In2AlSb3 (space group P3m1) (-1% uniaxial strain along [11-20]) was studied in PBEsol, where its calculated bandgap equals 0.33 eV.

NaCuSe (space group P4/nmm) (+2.4% uniaxial strain along [110]) was studied in r2SCAN, where its calculated bandgap equals 0.54 eV.

Within HSE06@PBE, spinel CdAl2S4 (space group Fd-3m) is found to have a calculated bandgap of 3.49 eV. When CdAl2S4 (tetragonal, I-4) is measured, the band gap is 4.2 eV (approximate).

Within GW (G0W0@LDA), zinc-blende ZnS (space group F-43m) is found to have a calculated bandgap of 3.19 eV. As measured, ZnS (F-43m) has a band gap of 3.68 eV (zincblende, 300 K).

SnPbO3 (space group No. 38) (biaxial ε∥ = -2.4%, (001) plane) was studied in HSE06, where its calculated bandgap equals 3.19 eV. In experiments on unstrained SnPbO3 (Fd-3m), the band gap is 2.8 eV (powder, UV-vis diffuse reflectance).

Within HSE06@PBE, LiNbO3-type LiTaO3 (biaxial ε∥ = -4.5%, (0001) plane) is found to have a calculated bandgap of 5.73 eV. Experimentally, unstrained LiTaO3 (R3c) has a band gap of 4.53 eV (powder, diffuse reflectance).

ordered Si0.5Ge0.125Sn0.375 (space group No. 8) was studied in HSE06, where its calculated bandgap equals 0.62 eV.

A sheet of Sb2OTe2 (+0.75% biaxial strain in its plane) was studied in HSE06@PBE, where its calculated bandgap equals 1.57 eV.

Within PBE0@PBE, ordered In0.25Al0.75N (space group No. 8) is found to have a calculated bandgap of 3.97 eV.

Within HSE06@PBE, ordered GaSe0.75S0.25 (space group No. 156) (+1% [1-100] uniaxial strain) is found to have a calculated bandgap of 1.53 eV.

Within PBEsol, ordered Sc0.75In0.25N (space group No. 166) is found to have a calculated bandgap of 0.62 eV.

Sr4BiSb (space group No. 42) was studied in revTPSS, where its calculated bandgap equals 0.00 eV.